HSE06 gives the Br_O defect (site 1 of 3) in silica (C2/c, No. 15) (2.78% Br) a theoretical largest energy gap near the Fermi level of 3.361 eV, a theoretical E_LUMO − E_HOMO of 2.729 eV, a M_tot per cell of 1 μB and a largest on-site spin moment of 0.136 μB. Measurements on SiO2 (P3221) find an optical gap of 8.5 eV (the onset of absorption, not the exciton's peak, at 80 K, by optical absorption, on a single crystal).

r2SCAN+D3(BJ) gives the Nb_Ta defect in tantalum disulfide (R-3m, No. 166) (1 in 8) a substitution energy E_sub of 0.00 eV.

r2SCAN predicts that Cu1 Ga1 Pt2 (I4/mmm, No. 139) has an electronic density of states near the Fermi level (within about 0.4 eV) of 0.251 states/eV per atom.

PBEsol gives the N_i^{0} defect in N2 Y3 (R-3m, No. 166) (35-atom cell, N-rich) a ΔEf of -3.18 eV.

SevenNet-0 (machine-learned potential) predicts that Au substituting for Cu (site 3 of 4) in HfZrCu6 (Pmm2) (1 in 24) (remark: doubtful: it relaxed to a cell whose proportions differ from the given one's by over 8%) has a substitution energy E_sub of -0.62 eV.

r2SCAN predicts that the H_i^{0} defect in Ba2 O6 Sc1 Sn1 (Fm-3m, No. 225) (30-atom cell) has an electronic density of states near the Fermi level (within about 0.4 eV) of 0.594 states/eV per atom.

SevenNet-l3i5 (machine-learned potential) predicts that a (110) slab of L21 HfNi2Ga (6.4 Å film) has a surface energy σ of 1.32 J/m2.

LDA predicts that a (11-20) slab of Co2 Ir1 Ni1 (P-6m2, No. 187) (6.5 Å film) has an electronic density of states near the Fermi level (within about 0.2 eV) of 1.723 states/eV per atom, a spin polarization around the Fermi energy of -41.20 % and a largest on-site spin moment of 1.851 μB.

r2SCAN+SOC gives the (11-20) surface of BaMgPdAl (R3m) (6.7 Å film) a theoretical band gap of 0.00 eV.

r2SCAN gives Fe6 Ge6 Sc1 (P6/mmm, No. 191) (remark: not the ground state) a cell volume per atom of 13.9 A^3/atom. As measured, it has a volume of 13.66 Å³/atom (diffraction).

PBEsol gives I4 In2 Rb1 Tl1 (P2/m, No. 10) a relative permittivity εr (electronic contribution, averaged over directions) of 5.748 and a mean long-wavelength refractive index of 2.397.

r2SCAN predicts that ordered CoPTe0.75Se0.25 (Pc, No. 7) has a theoretical band gap of 0.49 eV.

r2SCAN+D3(BJ)-ATM predicts that Cl substituting for S in KNa2PO3S (Cm) (1 in 4) has a M_tot per cell of 1 μB and a largest on-site spin moment of 0.143 μB.

LDA gives Cd2SSe (P3m1) a theoretical lowest direct bandgap of 0.439 eV.

r2SCAN predicts that the (001) surface of Ti3W (Cmcm) (4.4 Å film) has an electronic density of states near the Fermi level (within about 0.2 eV) of 1.497 states/eV per atom.

HSE06 predicts that the Lu_Rh^{0} defect (next to 6 Lu and 3 Sn) in Lu1 Rh1 Sn1 (P31m, No. 157) (27-atom cell, from the pure elements) (remark: doubtful: it includes the strain energy of another functional's geometry) has a ΔEf of 3.07 eV.